DFT results

Crystal & Space group & System & Theory & Remark & Result & experiment \\
\hline
B4NP2As & P3m1 & at 7.5 GPa & HSE06 & - & calculated direct gap E$_g$,dir 0.678 eV & - \\
MoIrAu & #11 & - & MACE-MPA-0 (machine-learned potential) & without LO-TO splitting & highest phonon wavenumber at q = 0 (without LO–TO splitting) 172 cm⁻¹ & - \\
Ba$_2$PbTiO$_6$ & #225 & +3% (001) biaxial strain & PBEsol & - & strain energy per atom 20.58 meV per atom; average in-plane normal stress (+ tensile, − compressive) 7.686 GPa & - \\
SrCaSnPbTe4 & P2/m & +1% uniaxial strain along [010] & GLLB-SC & - & effective mass of electrons 0.24 m_e & - \\
Na2ZnSnSe4 & I-42m & at 4 GPa & PBEsol & - & reciprocal of the direction-averaged inverse hole effective mass 0.519 m_e & - \\
UGe$_2$ & #65 & +4.5% (100) biaxial strain & HSEsol & - & calculated band gap E$_g$ 0.00 eV & unstrained UGe2 (Cmmm): band gap = 0 eV (a metal, no gap) \\
Hf$_4$Pt$_3$Au & #6 & - & HSE06 & - & average volume per atom 19.0 Å^3/atom & - \\
PbMg$_4$S$_3$Se$_2$ & #44 & at the lattice parameters of PbCd$_4$S$_3$Se$_2$ & OFR2 & - & calculated direct gap E$_g$,dir 1.964 eV & - \\
CoIrAl & #216 & - & LDA & - & electronic density of states near the Fermi level (within about 0.2 eV) 0.760 states/eV per atom; mean Fermi velocity ⟨v$_F$⟩ 3.267 10⁵ m/s; DOS spin polarization near E$_F$ -64.11 %; largest local spin magnetic moment μ$_{spin}$ 1.715 μB & - \\
Mg$_2$As$_2$O$_7$ & #2 & - & PBEsol & - & average volume per atom 12.0 Å^3/atom & Mg2As2O7 (C2/m): volume = 11.77 Å³/atom (diffraction) \\
TiPd$_6$Bi & #123 & - & BEEF-vdW & - & electronic density of states near the Fermi level (within about 0.2 eV) 0.570 states/eV per atom & - \\
Ca2CeAgS4 & P2/m & - & r2SCAN & - & electronic density of states near the Fermi level (within about 0.2 eV) 0.168 states/eV per atom; DOS spin polarization near E$_F$ 90.30 %; largest local spin magnetic moment μ$_{spin}$ 0.918 μB & - \\